DFT results

With PET-OMat-S (machine-learned potential), we obtain for the neutral Hf self-interstitial (Hf_{i}) in Hf5In3 (P6_3/mcm, #193) (32-atom cell, In-rich growth conditions) a ΔE_f of 2.11 eV.
With vdW-DF2, we obtain for Ca2LaN2 (C2/m, #12) a mean atomic volume of 23.0 Å³/atom.
Calculations on a neutral Ga vacancy (V_{Ga}) (6-fold site) in Ga8Pt6Si (R-3, #148) (simulation box of 30 atoms) with HSEsol yield a near-Fermi-level density of states (DOS, window half-width ≈ 0.4 eV) of 0.176 states/eV per atom.
Calculations on substitutional Cd on the Ti site (Cd_{Ti}) in AlB2-type titanium diboride (1/8 substitution) with rMS-RPBEl yield a near-Fermi-level density of states (DOS, window half-width ≈ 0.4 eV) of 0.175 states/eV per atom.
With r²SCAN+D3(BJ)-ATM, we obtain for Mg substituting for Si in FeB-type TiSi (Pnma) (12.5% Mg) a near-Fermi-level density of states (DOS, window half-width ≈ 0.4 eV) of 0.508 states/eV per atom.
With DFT (r2SCAN), we obtain for a neutral N vacancy (V_{N}) (next to 1 In, 3 Sc and 2 Y) in In3N8Sc3Y2 (Cmm2, #35) (simulation box of 32 atoms) a mean radial displacement of the defect's first coordination shell (positive outward) of 0.051 angstrom and a maximum atomic displacement in the host lattice of 0.278 angstrom.
With HISS, we obtain for a two-dimensional structure of AlGeTe3 (P-31m, #162) (number of layers: 1) a conduction band minimum below the vacuum level of 3.72 eV.
Calculations on Ag2CrPd (P4/mmm, #123) with SevenNet-l3i5 (machine-learned potential) (remark: doubtful: it relaxed to a cell whose proportions differ from the given one's by over 8%) yield a second-order elastic constant C44 of 60.89 GPa, a Poisson's ratio (Voigt–Reuss–Hill average) of 0.334, an isotropic aggregate V_P of 4.032 km/s, a polycrystalline shear wave velocity of 2.012 km/s and a Θ_D (elastic) of 261.7 K.
With DFT (r2SCAN), we obtain for the (100) surface of GeSe (Imm2) (11.3 Å film) a computed minimum direct energy gap of 1.052 eV. In experiments on bulk GeSe (Pnma), the smallest direct gap is 1.15 eV (single crystal, room-temperature absorption).
With hybrid DFT (HSE06), we obtain for a (100)-oriented surface of ordered CdS0.8Se0.2 (I-4, #82) (9.3 Å slab) a conduction band minimum below the vacuum level of 4.42 eV.
Calculations on a (010)-oriented surface of tantalum(IV) oxide (P2_1/c, #14) (9.6 Å slab) with r²SCAN+D3(BJ)-ATM yield a γ_surf of 1.48 J/m².
Calculations on AsC2Hf4Sb (P-6m2, #187) with DFT (PBEsol) yield a second-order elastic constant C33 of 296.2 GPa, a second-order elastic constant C44 of 132.7 GPa, a Poisson's ratio (Voigt–Reuss–Hill average) of 0.280, an isotropic aggregate V_P of 4.837 km/s, a polycrystalline shear wave velocity of 2.674 km/s and a Θ_D (elastic) of 350.8 K.
With hybrid DFT (HSE06), we obtain for Ru4CoAu4 (I4/mmm) a net magnetization of 0.91 μB/atom.
Calculations on a (110)-oriented surface of LiPbRhZr (F-43m, #216) (11.5 Å slab) with PET-OMat-S (machine-learned potential) yield a γ_surf of 1.24 J/m².
With DFT (r2SCAN), we obtain for LaBiO3 (Pnma) a mean atomic volume of 17.2 Å³/atom.
With r²SCAN+D3(BJ), we obtain for Br substituting for F (site 1 of 5) in NaHf2VF11 (C2/m) (1 in 22) (remark: doubtful: it includes the strain energy of another functional's geometry) an energy of substitution of 3.65 eV.